Calculated properties

With GGA-PBEsol, we obtain for Cd2 Hg1 S4 Zn1 (P3m1) (-2% uniaxial strain along [11-20]) a lattice constant a of 4.049 Å, a lattice constant c of 13.38 Å, a density of 5.495 g/cm³, a mean distance to the nearest neighbour of 2.446 Å, a shortest distance from Cd to its first shell of neighbours of 2.500 Å and a longest distance from Cd to its first shell of neighbours of 2.521 Å.

With GGA-PBE, we obtain for tetragonal SrZrO₃ (-3% uniaxial strain along [110]) a lattice constant a of 5.737 Å, a lattice constant c of 8.455 Å, a density of 5.419 g/cm³, a mean distance to the nearest neighbour of 2.191 Å, a shortest distance from O to its first shell of neighbours of 2.062 Å and a longest distance from O to its first shell of neighbours of 2.118 Å. When unstrained SrZrO3 (tetragonal perovskite, I4/mcm) is measured, the density is 5.3 g/cm³ (1173 K, theoretical density). When unstrained SrZrO3 (tetragonal, I4/mcm) is measured, a = 5.85, c = 8.295 Å (high-temperature form, above 900 C).

With GGA-PBE, we obtain for Al5 As2 P1 Sb2 (Cm) a lattice constant a of 13.76 Å, a lattice constant b of 4.159 Å, a lattice constant c of 10.19 Å, a density of 3.661 g/cm³, a mean distance to the nearest neighbour of 2.490 Å and a β of the conventional cell of 119.5 °.

With GGA-PBE, we obtain for TaNb3N4 (P-6m2) (-0.75% biaxial strain in the (0001) plane) a lattice constant a of 2.935 Å, a lattice constant c of 11.58 Å, a density of 9.912 g/cm³, a mean distance to the nearest neighbour of 2.226 Å, a shortest distance from Ta to its first shell of neighbours of 2.225 Å and a longest distance from Ta to its first shell of neighbours of 2.225 Å.

With r²SCAN, we obtain for N6 Nb2 Ta3 V1 (P3) (+2.4% biaxial strain in the (0001) plane) a lattice constant a of 5.295 Å, a lattice constant c of 5.676 Å, a density of 10.40 g/cm³, a mean distance to the nearest neighbour of 2.098 Å, a shortest distance from Nb to its first shell of neighbours of 2.077 Å and a longest distance from Nb to its first shell of neighbours of 2.179 Å.

Calculations on TiO₂-II (Pbcn) (+1.5% biaxial strain in the (010) plane) with GGA-PBE yield a lattice constant a of 4.651 Å, a lattice constant b of 5.494 Å, a lattice constant c of 5.005 Å, a density of 4.148 g/cm³, a mean distance to the nearest neighbour of 1.893 Å and a shortest distance from O to its first shell of neighbours of 1.893 Å. In experiments on TiO2 (Pbcn), a = 4.531, b = 5.501, c = 4.906 Å (powder, on the paper's own axes). In experiments on unstrained TiO2 (srilankite, Pbcn), the density is 4.37 g/cm³.

With DFT-LDA, we obtain for Pb3 S1 Se1 Te1 (P3m1) a lattice constant a of 4.301 Å, a lattice constant c of 10.53 Å, a density of 8.465 g/cm³ and a mean distance to the nearest neighbour of 2.998 Å.

Calculations on S4 Sb1 V1 (P6₃/mmc) (spins alternating (0001) planes) with PBE+D3(BJ) yield a lattice constant a of 3.401 Å, a lattice constant c of 23.19 Å, a density of 4.302 g/cm³ and a mean distance to the nearest neighbour of 2.509 Å.

Calculations on Au1 In1 S3 (C2/c) (-1.2% biaxial strain in the (100) plane) with GGA-PBE yield a lattice constant a of 5.499 Å, a lattice constant b of 11.97 Å, a lattice constant c of 7.323 Å, a density of 5.959 g/cm³, a mean distance to the nearest neighbour of 2.422 Å and a shortest distance from In to its first shell of neighbours of 2.573 Å.

Calculations on Mo1 S4 Se4 W3 (P3m1) (-3% biaxial strain in the (0001) plane) with PBE+D3(BJ) yield a lattice constant a of 3.116 Å, a lattice constant c of 25.14 Å, a density of 8.574 g/cm³, a mean distance to the nearest neighbour of 2.442 Å, a shortest distance from S to its first shell of neighbours of 2.384 Å and a longest distance from S to its first shell of neighbours of 2.401 Å.

With GGA-PBE, we obtain for Cd1 In2 Li4 Pd1 (R3m) a lattice constant a of 4.647 Å, a lattice constant c of 22.98 Å, a density of 5.520 g/cm³ and a mean distance to the nearest neighbour of 2.767 Å.

With r²SCAN, we obtain for Au3 Cu1 Sn4 (P2/m) (+3% uniaxial strain along [001]) a lattice constant a of 5.442 Å, a lattice constant b of 4.228 Å, a lattice constant c of 7.664 Å, a density of 10.63 g/cm³, a mean distance to the nearest neighbour of 2.743 Å and a shortest distance from Au to its first shell of neighbours of 2.721 Å.

With GGA-PBE, we obtain for Al3 Ga1 S6 (R3) (+1.6% biaxial strain in the (0001) plane) a lattice constant a of 6.204 Å, a lattice constant c of 16.39 Å, a density of 3.128 g/cm³, a mean distance to the nearest neighbour of 2.419 Å, a shortest distance from S to its first shell of neighbours of 2.410 Å and a longest distance from S to its first shell of neighbours of 2.594 Å.

With GGA-PBE, we obtain for Cl4 Cs6 O1 (R3̄c) (+2% biaxial strain in the (0001) plane) a lattice constant a of 13.83 Å, a lattice constant c of 16.74 Å, a density of 3.433 g/cm³, a mean distance to the nearest neighbour of 3.134 Å, a shortest distance from Cs to its first shell of neighbours of 2.884 Å and a longest distance from Cs to its first shell of neighbours of 2.884 Å. Experimentally, unstrained Cl4 Cs6 O1 (R-3c) has a = 13.247, c = 16.58 Å (diffraction).

With PBE+U, we obtain for Eu1 Tb2 Zn11 (Immm) a lattice constant a of 4.451 Å, a lattice constant b of 8.836 Å and a lattice constant c of 13.25 Å.

Calculations on MgCdZn2Te4 (Cm) with GGA-PBE yield a lattice constant a of 14.91 Å, a lattice constant b of 4.495 Å, a lattice constant c of 7.834 Å, a density of 4.994 g/cm³, a mean distance to the nearest neighbour of 2.718 Å and a β of the conventional cell of 99.83 °.

With PBE+D3(BJ), we obtain for Sn2SSe3 (P-3m1) a lattice constant a of 3.797 Å, a lattice constant c of 23.81 Å, a density of 5.655 g/cm³, a mean distance to the nearest neighbour of 2.687 Å, a shortest distance from Se to its first shell of neighbours of 2.715 Å and a longest distance from Se to its first shell of neighbours of 2.720 Å.

With GGA-PBEsol, we obtain for Al2 Ga1 In2 P5 (Cm) (+1.5% biaxial strain in the (100) plane) a lattice constant a of 13.17 Å, a lattice constant b of 4.032 Å, a lattice constant c of 9.893 Å, a density of 3.726 g/cm³, a mean distance to the nearest neighbour of 2.411 Å and a shortest distance from In to its first shell of neighbours of 2.530 Å.

With GGA-PBEsol, we obtain for Si1 Sn1 (P6₃mc) (at 8 GPa) a lattice constant a of 4.095 Å, a lattice constant c of 20.09 Å, a density of 5.012 g/cm³, a mean distance to the nearest neighbour of 2.506 Å, a shortest distance from Si to its first shell of neighbours of 2.505 Å and a longest distance from Si to its first shell of neighbours of 2.522 Å.

With GGA-PBEsol, we obtain for Ge1 O6 Si2 (C222) a lattice constant a of 5.172 Å, a lattice constant b of 9.083 Å, a lattice constant c of 5.695 Å, a density of 2.790 g/cm³ and a mean distance to the nearest neighbour of 1.640 Å.

With GGA-PBEsol, we obtain for Ge2BiSbTe5 (Cm) a lattice constant a of 13.47 Å, a lattice constant b of 6.046 Å, a lattice constant c of 9.481 Å, a density of 6.710 g/cm³, a mean distance to the nearest neighbour of 2.852 Å and a β of the conventional cell of 134.4 °.

Calculations on Ta2NbWCo12 (I4/mmm) (+1.6% biaxial strain in the (001) plane) with GGA-PBEsol yield a lattice constant a of 7.285 Å, a lattice constant c of 7.060 Å, a density of 11.93 g/cm³, a mean distance to the nearest neighbour of 2.519 Å, a shortest distance from Ta to its first shell of neighbours of 2.542 Å and a longest distance from Ta to its first shell of neighbours of 2.576 Å.

With GGA-PBE, we obtain for Ga1 Sb1 a lattice constant a of 6.217 Å, a density of 5.294 g/cm³ and a mean distance to the nearest neighbour of 2.692 Å. When it is measured, a = 6.096 Å (zincblende, 298 K) and the density is 5.613 g/cm³ (cubic, 298 K).

With rev-vdW-DF2, we obtain for Ga2 Ge1 Te4 (R3m) (+0.8% biaxial strain in the (0001) plane) a lattice constant a of 4.107 Å, a lattice constant c of 39.25 Å, a density of 6.278 g/cm³, a mean distance to the nearest neighbour of 2.812 Å, a shortest distance from Ga to its first shell of neighbours of 2.751 Å and a longest distance from Ga to its first shell of neighbours of 3.058 Å.

Calculations on Au1 In1 O1 (Cmme) (at 3 GPa) with r²SCAN yield a lattice constant a of 6.091 Å, a lattice constant b of 8.529 Å, a lattice constant c of 4.406 Å, a density of 9.511 g/cm³, a mean distance to the nearest neighbour of 2.116 Å and a shortest distance from In to its first shell of neighbours of 2.303 Å.

With r²SCAN, we obtain for Hf2 O6 Zr1 (I4/mmm) (at 4 GPa) a lattice constant a of 3.556 Å, a lattice constant c of 15.09 Å, a density of 9.474 g/cm³, a mean distance to the nearest neighbour of 2.174 Å, a shortest distance from O to its first shell of neighbours of 2.172 Å and a longest distance from O to its first shell of neighbours of 2.187 Å.

With DFT-LDA, we obtain for TiNbN2 (C2/m) a lattice constant a of 15.65 Å, a lattice constant b of 3.011 Å, a lattice constant c of 5.248 Å, a density of 7.203 g/cm³, a mean distance to the nearest neighbour of 2.115 Å and a β of the conventional cell of 109.3 °.

Calculations on Al1 Ga3 P4 (Pmm2) with GGA-PBEsol yield a lattice constant a of 3.852 Å, a lattice constant b of 7.707 Å, a lattice constant c of 5.440 Å, a density of 3.703 g/cm³, a mean distance to the nearest neighbour of 2.356 Å and a shortest distance from P to its first shell of neighbours of 2.354 Å.

Calculations on Mo1 O6 Te1 (P4/mbm) (at 10 GPa) with r²SCAN yield a lattice constant a of 5.090 Å, a lattice constant c of 7.459 Å, a density of 5.493 g/cm³, a mean distance to the nearest neighbour of 1.871 Å, a shortest distance from Te to its first shell of neighbours of 1.864 Å and a longest distance from Te to its first shell of neighbours of 1.877 Å.

Calculations on W5Si3 (I4/mcm) (+2% uniaxial strain along [001]) with GGA-PBEsol yield a lattice constant a of 9.547 Å, a lattice constant c of 5.037 Å, a density of 14.52 g/cm³, a mean distance to the nearest neighbour of 2.519 Å, a shortest distance from W to its first shell of neighbours of 2.519 Å and a longest distance from W to its first shell of neighbours of 3.236 Å. Experimentally, unstrained W5Si3 (W5Si3-type, D8m, I4/mcm) has a density of 14.56 g/cm³ (X-ray). Experimentally, unstrained W5Si3 (tetragonal, I4/mcm) has a = 9.654, c = 4.969 Å.

With GGA-PBE, we obtain for As1 Nb2 P1 (Imm2) a lattice constant a of 3.401 Å, a lattice constant b of 10.27 Å, a lattice constant c of 11.59 Å, a density of 7.179 g/cm³, a mean distance to the nearest neighbour of 2.573 Å and a shortest distance from As to its first shell of neighbours of 2.574 Å.

With GGA-PBE, we obtain for Hf1 Si4 V3 (Pmm2) a lattice constant a of 3.161 Å, a lattice constant b of 7.870 Å, a lattice constant c of 4.645 Å, a density of 6.374 g/cm³, a mean distance to the nearest neighbour of 2.554 Å and a shortest distance from V to its first shell of neighbours of 2.509 Å.